* KNa11BiNb3O16 (space group Cm): DFT-HSE06 calculated Eg (direct) 3.98 eV
* ZnS (space group Cmcm): DFT-HSE06 calculated Eg (direct) 3.33 eV; vs measured: ZnS (β, F-43m): band gap 3.6 eV (0 K)
* CuNbO3 (space group R-3): DFT-HSE06 calculated Eg (direct) 2.41 eV; vs measured: CuNbO3 (C2/m): smallest direct gap 2.09 eV (powder, diffuse reflectance)
* Sn3O2I2 (space group Pnma): DFT-HSE06 calculated Eg (direct) 2.16 eV, calculated fundamental gap including spin–orbit effects 1.91 eV
* Ga2HfSe2S2 (space group R3m): DFT-HSE06 calculated Eg (direct) 2.03 eV, calculated fundamental gap including spin–orbit effects 1.30 eV
* RaRu(SO4)2 (space group P-3): DFT-HSE06 calculated Eg (direct) 4.06 eV, calculated fundamental gap including spin–orbit effects 3.97 eV, density ρ 5.12 g cm⁻³, signed distance to the hull of all other phases (positive above) 45 meV per atom
* Ca4SiN4 (space group P-1): DFT-HSE06 calculated Eg (direct) 2.77 eV
* SrSi7P10 (space group P1): DFT-HSE06 calculated Eg (direct) 1.48 eV, calculated fundamental gap including spin–orbit effects 1.36 eV